- GaLuO3 in R3c, no. 161: DFT (PBEsol) bulk elastic modulus 155 GPa
- Heusler AlRu2Ta: DFT (PBE) bulk elastic modulus 243 GPa
- cubic dipotassium hexabromorhenate in Fm-3m, no. 225: r2SCAN meta-GGA (remark: not the ground state) bulk elastic modulus 15 GPa
- zinc blende indium monophosphide in F-43m, no. 216: DFT (PBEsol) bulk elastic modulus 67 GPa; vs measured: bulk modulus = 72.47 GPa
- CdHgTe2 in P-4m2, no. 115: RPBE bulk elastic modulus 27 GPa
- Sc2AlN3 in Immm: DFT (PBEsol) bulk elastic modulus 222 GPa
- bcc elemental barium: DFT (PBEsol) bulk elastic modulus 9 GPa; vs measured: bulk modulus = 10.3 GPa (bcc)
- IrNiSi2 in Pmn21, no. 31: SevenNet-0 (machine-learned potential) (remark: doubtful: it relaxed to a cell whose proportions differ from the given one's by over 8%) bulk elastic modulus 168 GPa
- AlN (aluminium nitride) in Fm-3m, no. 225: PBE+rVV10L bulk elastic modulus 255 GPa; vs measured: bulk modulus = 295 GPa (powder, diamond anvil cell equation of state)
- Cu2HgO4 in I41/amd, no. 141: SevenNet-0 (machine-learned potential) bulk elastic modulus 49 GPa
- Ga4SSe3 in P3m1, no. 156: PET-OMat-S+D3(BJ) (machine-learned potential) bulk elastic modulus 32 GPa
- HgBe4Te5 in I-4m2: SevenNet-l3i5 (machine-learned potential) bulk elastic modulus 44 GPa